At the r²SCAN+D4 level, Br1 Te1 Y1 (space group No. 59) shows a formation energy of -1.88 eV/atom.
At the PBE level, F3 H1 Sr1 (space group No. 129) shows a net magnetic moment of 0.00 μB/atom.
According to r2SCAN, Ho1 Li2 Si2 (space group No. 139) has a volume of 17.8 Å³/atom.
According to r2SCAN, Rh1 Sb1 (space group No. 62) (spin-unpolarized) has a volume of 18.6 Å³/atom. In experiments on Rh1 Sb1 (Pnma), the volume is 18.23 Å³/atom (diffraction).